First-principles data

We ran GGA-PBEsol on Ge2C (P3m1, No. 156) (at p = 6 GPa) (remark: doubtful: the k-mesh, or the interpolation on it, may be too coarse) and found that its ⟨dNN⟩ is 2.071 angstrom and its maximum first-shell bond length around germanium is 2.685 angstrom.
We ran HSE06+D4 on orthorhombic magnesium silicon nitride (Pna21, No. 33) (-1% equibiaxial strain in (010)) and found that its computed min. direct gap is 6.016 eV. Experiment gives MgSiN2 (Pna21) a smallest direct gap of 6.35 eV (film, optical transmittance).